We ran Stillinger-Weber (force field) on CdHg2SeTe2 (P3m1) and found that its bulk modulus is 45 GPa. We ran PET-MAD-S 1.6 (machine-learned potential) on Ga4PAs2Sb (Pm) and found that its bulk modulus is 62 GPa. When intermetallic Fe2Co3Pt3 (P4mm) is calculated with PET-OMat-S (machine-learned potential), the bulk modulus is 143 GPa. When Nb4TiC2N3 (P-6m2) is calculated with MACE-MPA-0 (machine-learned potential), the bulk modulus is 341 GPa. When In2GaAlO6 (R3) is calculated with GGA-PBEsol, the bulk modulus is 194 GPa. We ran DFT-LDA on Al (Fm-3m) and found that its bulk modulus is 84 GPa. As measured, Al (Fm-3m) has a bulk modulus of 70 GPa (approximate). We ran GGA-PBE on ordered Sc0.25Ga0.75N (Pm-3m) and found that its bulk modulus is 195 GPa. When CrTaC2 (P4/mmm) is calculated with GGA-PBEsol, the bulk modulus is 285 GPa. We ran DFT-LDA on L12 YAl3 (Pm-3m) and found that its bulk modulus is 85 GPa. When wurtzite boron nitride is calculated with GGA-PBEsol, the bulk modulus is 387 GPa. As measured, it has a bulk modulus of 375 GPa (wurtzite). When ordered Sn0.75Ge0.25O2 (Cmmm) is calculated with MACE-MPA-0 (machine-learned potential), the bulk modulus is 182 GPa. When RuLiGa2 (Fm-3m) is calculated with GGA-PBEsol, the bulk modulus is 132 GPa. When intermetallic LuTbMn4 (F-43m) is calculated with SevenNet-0 (machine-learned potential), the bulk modulus is 103 GPa. We ran EAM (force field) on CoCuAl2 (P3m1) (remark: doubtful: it relaxed to a cell whose proportions differ from the given one's by over 8%) and found that its bulk modulus is 89 GPa. We ran GGA-PBEsol on silicon carbide (P-6m2) and found that its bulk modulus is 200 GPa. As measured, SiC (cubic, F-43m) has a bulk modulus of 225 GPa. When Mg5ZnS6 (P4/mmm) is calculated with GGA-PBEsol, the bulk modulus is 82 GPa. When NbHf3O8 (C222) is calculated with SevenNet-l3i5 (machine-learned potential), the bulk modulus is 180 GPa. We ran GGA-PBEsol on rock-salt tantalum monocarbide (Fm-3m) and found that its bulk modulus is 347 GPa. Experimentally, it has a bulk modulus of 330 GPa. When intermetallic YNb (Cm) is calculated with MACE-MPA-0 (machine-learned potential) (remark: doubtful: it relaxed to a cell whose proportions differ from the given one's by over 8%), the bulk modulus is 69 GPa. When CuZn2O3 (P3m1) is calculated with MACE-MPA-0 (machine-learned potential), the bulk modulus is 123 GPa. When B1 gallium(III) arsenide is calculated with revPBE+D3(BJ), the bulk modulus is 88 GPa. Experiment gives GaAs (F-43m) a bulk modulus of 75.4 GPa (single crystal, 298 K, from single-crystal elastic constants). We ran EAM (force field) on intermetallic WTa3 (P4/mmm) and found that its bulk modulus is 217 GPa. We ran MACE-MPA-0 (machine-learned potential) on intermetallic MgPb3 (Pm-3m) and found that its bulk modulus is 40 GPa. When Be3ZnSe4 (P-43m) is calculated with GGA-PBEsol, the bulk modulus is 76 GPa. When thallous bromide (Fm-3m) (lattice parameters set to TlI values) is calculated with rSCAN, the bulk modulus is 8 GPa. Experimentally, unstrained TlBr (Pm-3m) has a bulk modulus of 22.5 GPa (298 K, adiabatic). When intermetallic Li3Au (Fm-3m) is calculated with revPBE, the bulk modulus is 36 GPa. When NbP (I41md) is calculated with GGA-PBEsol, the bulk modulus is 204 GPa. Experimentally, it has a bulk modulus of 207 GPa (synchrotron XRD in a diamond anvil cell). We ran PET-OMat-S (machine-learned potential) on sodium lithium gold germanide (NaLiAu2Ge2) (Imm2) and found that its bulk modulus is 52 GPa. When lithium bismuth indium telluride (LiBi8InTe14) (P2/m) is calculated with GFN1-xTB (tight binding), the bulk modulus is 67 GPa. When SnGeO4 (Cmmm) is calculated with PBEsol+U, the bulk modulus is 218 GPa. When Co3PdGeSi3 (R3) is calculated with MACE-MPA-0 (machine-learned potential), the bulk modulus is 198 GPa. When wurtzite boron arsenide (P63mc) is calculated with GGA-PBEsol, the bulk modulus is 141 GPa. Experimentally, BAs (zinc blende, F-43m) has a bulk modulus of 148 GPa.